Calculated properties

Task: estimate the PET-OMAD-S (machine-learned potential) result for a (10-10) slab of IrZnGa (#189) (thickness t = 14.4 Å).
Answer: specific surface energy 1.55 J m⁻²

Experimentally, Sc2O3 (Ia-3) has a band gap of 6.3 eV.
Q: What does HSE06 give for monoclinic scandium sesquioxide?
A: The calculated largest E_g near the Fermi energy is 5.263 eV and the calculated highest occupied to lowest unoccupied eigenvalue gap is 5.263 eV.

Q: What does vdW-DF-cx give for a (110) slab of MnPtCuAl (#216) (thickness t = 10.6 Å) (remark: doubtful: it includes the strain energy of another functional's geometry)?
A: The specific surface energy is 1.94 J m⁻².

Task: estimate the rev-vdW-DF2 result for a (010) slab of TaNbMo2 (#35) (thickness t = 6.9 Å).
Answer: electronic DOS in a window of about ±0.2 eV centered on the Fermi energy 1.025 states/eV per atom

Task: estimate the PET-OMat-S (machine-learned potential) result for Cs3RbCd2Pb2 (#6).
Answer: ΔE_f -0.18 eV per atom

Q: What does MACE-MPA-0 (machine-learned potential) give for ZrTi4Fe5 (#123)?
A: The frequency of the lowest Γ-point optical mode (negative values denote imaginary frequencies) is 63.68 1/cm.

Task: estimate the PBEsol result for Zr_Ta in calcium pyrotantalate (#12) (substitution level 1/6).
Answer: substitutional energy 1.98 eV

Task: estimate the r2SCAN result for a (110) slab of CoCrP2 (#26) (thickness t = 8.2 Å).
Answer: mean nearest-neighbour distance 2.236 Å, film thickness (nucleus to nucleus) 7.412 Å and smallest interatomic separation 2.148 Å

Q: What does r2SCAN+SOC give for the (010) surface of Sc6Te3SeS2 (C2/m) (5.8 Å film)?
A: The workfunction is 3.06 eV.

Q: What does MACE-MPA-0 (machine-learned potential) give for TaNb3Co8Al4 (Pm-3m)?
A: The ΔE_f is -0.42 eV per atom.

Task: estimate the HSE06 result for Pt_Pd^{0} in Pt3Pd3GeSi2 (#143) (calculated in a cell of 27 atoms).
Answer: electronic DOS in a window of about ±0.4 eV centered on the Fermi energy 0.157 states/eV per atom

Q: What does HISS give for the (010) surface of ScAgSnS3 (Cmcm) (6.8 Å film)?
A: The calculated min. direct gap is 2.851 eV.